Computed values

Crystal	Symmetry	Case	Functional	Remark	Result	measured
TiSiO4	Cmmm	-0.75% biaxial strain in the (010) plane	PBEsol	-	cell parameter a 6.192 Å; cell parameter along the b axis 6.304 Å; lattice constant c 2.765 Å; D_calc 4.307 g/cm^3; average distance from each atom to its closest neighbor 1.813 Å; min. Ti–1NN distance 1.901 Å	-
NbP	#109	(001) in-plane biaxial strain of -3%	PBE	-	minimum optical phonon frequency ω_min at the Γ point (imaginary modes negative) 181.7 cm-1	-
TiSi3O8	#81	-	PBE0	-	theoretical band gap 6.88 eV	-
LiIr6P4	P-6m2	-	SevenNet-0 (machine-learned potential)	without LO-TO splitting	highest optical phonon frequency at Γ 358 cm-1	-
ordered Si0.125Ge0.875	#156	-	MACE-MPA-0 (machine-learned potential)	-	volume per atom 23.0 Å3/atom	-
ordered Al0.75Ga0.25Sb0.5As0.5	#35	(001) in-plane biaxial strain of +1.2%	PBEsol	-	volume per atom 26.2 Å3/atom	-
beta-InSe	P63/mmc	-	PET-OMat-S+D3(BJ) (machine-learned potential)	-	compression modulus 28 GPa	InSe (phase not stated): bulk modulus = 24 GPa
AuSbS2	#166	-	PET-OMAD-S (machine-learned potential)	-	compression modulus 90 GPa	-
ordered Ba0.5Sr0.5TiO3	#225	(111) in-plane biaxial strain of +3%	rigid-ion Morse (force field)	-	strain energy per atom 24.52 meV per atom; direction-averaged in-plane stress σ_ip (positive for tension) 9.958 GPa	-
TiNiGePb	Pmn21	-	PET-OMat-S (machine-learned potential)	-	minimum optical phonon frequency ω_min at the Γ point (imaginary modes negative) 53.47 cm-1	-
rock-salt LaSb	-	+2% (001) biaxial strain, out-of-plane dimension fixed	vdW-DF2	without LO-TO splitting	highest optical phonon frequency at Γ 108 cm-1	-
ordered Hf0.5Ti0.5TaN2	#10	-	PBEsol	-	volume per atom 10.4 Å3/atom	-
alpha-cristobalite SiO2	#92	-	PBE	-	relative total energy (C2/c phase taken as zero) -1.39 meV per atom	-
Ga3PAs2	#9	-	PET-OMat-S (machine-learned potential)	-	energy relative to the Imm2 ordering -0.594 meV per atom	-
BaB6	#221	+3% (111) biaxial strain, out-of-plane dimension fixed	PET-OMat-S (machine-learned potential)	-	strain energy per atom 20.14 meV per atom; direction-averaged in-plane stress σ_ip (positive for tension) 9.255 GPa	-
KEuNi2As2	#164	-	PBEsol	-	E_form -0.58 eV per atom	-
ordered Na0.5Li0.5CrF4	#71	(100) in-plane biaxial strain of +2.4%	r²SCAN+rVV10	doubtful: it includes the strain energy of another functional's geometry	strain energy per atom 9.381 meV per atom	-
CuGe2SnTe5	#156	-	optB88-vdW	-	E_form -0.08 eV per atom	-
LiBiGe2O6	#123	-	r2SCAN	-	minimum optical phonon frequency ω_min at the Γ point (imaginary modes negative) -220.0 cm-1	-
rock-salt MgS	-	-	AM05	-	static dielectric constant 14.8	static permittivity = 11 (rock salt)
Ti2Mo2SeTe7	P3m1	-2.4% biaxial strain in the (0001) plane	LDA	-	density of states within about 0.4 eV of the Fermi energy 0.558 states/eV per atom; strain energy per atom 11.14 meV per atom; direction-averaged in-plane stress σ_ip (positive for tension) -2.866 GPa	-
sarcopside-type Ni3P2O8	-	ε_[010] = +3%, uniaxial	LAK	-	net magnetic moment μ 0.46 Bohr magnetons per atom	-
SrAl2TiO6	#155	7.5 GPa	PBEsol	-	theoretical band gap 2.00 eV	-
B2 VRu	-	-	r2SCAN	-	volume per atom 13.5 Å3/atom	volume = 13.37 Å³/atom (diffraction)